perovskite magnesium metagermanate in Pnma, +0.5% biaxial strain parallel to (001); LDA; theoretical band gap Eg: 3.02 eV [observed: unstrained MgGeO3 (Pbca): optical gap = 5.68 eV (polycrystal, 295 K, diffuse reflectance)]
hexagonal FH2La in P6/mmm, -2% axial strain in the [11-20] direction; WC; theoretical band gap Eg: 2.39 eV
hexagonal SiO2 (silicon dioxide) in P6522; PBE; theoretical band gap Eg: 5.60 eV [observed: SiO2 (quartz, P3121): band gap = 9.0 eV (approximate)]
SnGeSi2O8 in P2/m, +2% uniaxial strain along [010]; PBEsol; theoretical band gap Eg: 1.95 eV
trigonal Nb2O6Sn in P-3m1; PBE; theoretical band gap Eg: 1.17 eV [observed: Nb2O6Sn (C2/c): band gap = 2.4 eV]
TiPtS2Se2 in P2/m, on the lattice of SnPtS2Se2; PBEsol; theoretical band gap Eg: 0.00 eV
4H-silicon carbide in P63mc, initially P63mc; LDA; theoretical band gap Eg: 2.19 eV [observed: band gap = 3.2 eV (4H, indirect)]
cubic CaHF (calcium hydride fluoride) in F-43m, lattice fixed to that of CdHF; GW (G₀W₀@PBE); theoretical band gap Eg: 8.04 eV
rhombohedral ordered In0.4Al0.6As in R3m; rSCAN; theoretical band gap Eg: 1.21 eV
YAl3O6 in R3; HSE06@PBE; theoretical band gap Eg: 6.90 eV
orthorhombic BrCl2PbTl in Pmma, P = 3 GPa; HSE06@PBE; theoretical band gap Eg: 2.30 eV
orthorhombic ordered Sn0.5Ge0.5Se in Pmn21; r2SCAN+rVV10; theoretical band gap Eg: 0.61 eV
TaNSe in P21/c, +1.6% uniaxial strain along [010]; LAK; theoretical band gap Eg: 0.00 eV
In2GaAlN4 in Cm, +2% uniaxial strain along [100]; HSE06@PBE; theoretical band gap Eg: 1.66 eV
PrBiTe2Cl2 in P4mm, -0.5% uniaxial strain along [110]; PBE+D3(BJ) (remark: doubtful: the cells may be in different spin or electronic states, so their differences needn't come from the stated change); theoretical band gap Eg: 0.00 eV
tetragonal C2RuTa in P4/mmm; SCAN; theoretical band gap Eg: 0.00 eV
NaSc2FeO6 in R-3, on the lattice of NaLa2FeO6; PBE0; theoretical band gap Eg: 3.16 eV
monoclinic ordered Hg0.5Zn0.5Ga2S4 in C2; PBEsol; theoretical band gap Eg: 1.54 eV
orthorhombic Ga2O5Si in Pnnm, biaxially strained by +1% in the (010) plane, cell otherwise fixed; PBE; theoretical band gap Eg: 3.03 eV
LaTiAsO6 in P312; PBEsol+U; theoretical band gap Eg: 2.74 eV
orthorhombic ordered Hf0.5Ti0.5N in Pmmn, -1.5% biaxial strain parallel to (001); WC; theoretical band gap Eg: 0.00 eV
orthorhombic CdP2 (cadmium diphosphide) in Pna21; HSE03; theoretical band gap Eg: 1.93 eV [observed: CdP2 (P43212): band gap = 2.06 eV (single crystal, 300 K)]
orthorhombic O4VW in Cmmm, -2.4% axial strain in the [100] direction; PBE; theoretical band gap Eg: 0.00 eV
ordered TiS0.5Se1.5, two-dimensional (2D) nanosheet, +1.5% in-plane uniaxial strain perpendicular to the shortest lattice vector; LDA (VWN); theoretical band gap Eg: 0.00 eV
LaPt5 in P6/mmm; LDA; theoretical band gap Eg: 0.00 eV [observed: band gap = 0 eV (CaCu5 type, a metal, no gap)]
monoclinic Se2SnTe2Zr in P2/m; PBE+D3(BJ); theoretical band gap Eg: 0.00 eV
GeSi4C5 in I-4m2, on the lattice of SnSi4C5; GFN1-xTB (tight binding); theoretical band gap Eg: 2.00 eV
monoclinic B5In3N8 in C2; BLYP; theoretical band gap Eg: 2.22 eV
monoclinic CdLiN in P21/c; LDA; theoretical band gap Eg: 0.00 eV
trigonal MoSeS (molybdenum sulfide selenide) in P-3m1, -1.6% biaxial strain parallel to (0001); r2SCAN+D3(BJ); theoretical band gap Eg: 1.01 eV [observed: MoSeS (P3m1): band gap = 1.96 eV (film, 1 layer, 13 K, scanning tunnelling spectroscopy)]
rhombohedral ordered CdS0.5Se0.5 in R-3m, biaxially strained by +1.6% in the (0001) plane, cell otherwise fixed; PBE+D3; theoretical band gap Eg: 0.00 eV
GaP (gallium(III) phosphide), two-dimensional (2D) nanosheet; r²SCAN; theoretical band gap Eg: 1.79 eV